Ni2TlS2 (I4/mmm) by PET-OMat-S (machine-learned potential) -> atomic volume 18.6 Å³ per atom; vs observed: volume = 18.36 Å³/atom (diffraction)
DyNi2Ga (Pnma) by DFT (PBE) -> ΔEf -0.53 eV atom⁻¹